formula; symmetry; system; theory; formation energy per atom [eV atom⁻¹]; experimental value
Bi1.25Sb0.75Se3; Pnma, #62; random solid solution; r2SCAN+rVV10; -0.38; -
CdTe0.375S0.625; P63mc, #186; random solid solution; r2SCAN+rVV10; -0.66; -
NbRuO4; I41md, #109; -; r²SCAN; -2.12; -
PbS0.743Te0.257; Fm-3m, #225; random solid solution; r2SCAN+rVV10; -0.59; -
Ti3Al0.25Si0.75C2; P63/mmc; random alloy; r²SCAN; -0.92; -
spinel Cr2CoO4; Fd-3m, #227; -; r2SCAN+U; -2.13; formation enthalpy = -342.1 kcal/mol (298 K)
X2 phase Y2SiO5; -; -; r²SCAN; -3.66; formation enthalpy = -2868 kJ/mol (high-temperature drop solution calorimetry)
GdGa0.25Ti0.75O3; Pnma, #62; random solid solution; r2SCAN+U; -3.42; -
B-type Sc2O3; C2/m; -; r²SCAN; -3.79; Sc2O3 (Ia-3): formation enthalpy = -1910.6 kJ/mol
LaSc0.75In0.25O3; Pnma, #62; random solid solution; r²SCAN; -3.57; -
CuAl0.9In0.1Te2; I-42d, #122; random solid solution; r2SCAN+rVV10; -0.39; -
arsenopyrite-type RuSbTe; P21/c; -; r²SCAN; -0.36; -
BeS0.892Se0.108; F-43m; random alloy; r²SCAN; -1.19; -
CaTlSCl; R3m, #160; -; r2SCAN+rVV10; -1.83; -
Fe3Hf2Sc; P4/mmm, #123; -; r²SCAN; -0.04; -
Ti3Al0.25Ga0.75; P63/mmc; random alloy; r²SCAN; -0.33; -
Cu2HgSiSe2.5S1.5; Pmn21, #31; random solid solution; r²SCAN; -0.40; -
YCo3O6; C2/m; -; r²SCAN; -1.96; -
β-ZnP2; P21/c; -; r²SCAN; -0.33; ZnP2 (phase not stated): formation enthalpy = -24.3 kcal/mol (298 K)
Cr2CuO4; I41/amd, #141; -; r2SCAN+U; -1.92; formation enthalpy = -1293.3 kJ/mol (tetragonal, 298 K)
MgHg2S3; Cmc21; -; r2SCAN+rVV10; -0.67; -
V2.25Ta0.75B2; P4/mbm, #127; random solid solution; r²SCAN; -0.73; -
SnNiY; Pnma, #62; -; r²SCAN; -0.71; -
Ca2ZnN2; I4/mmm; -; r²SCAN; -0.87; formation enthalpy = -379 kJ/mol, or -0.785 eV/atom (298 K, calorimetry)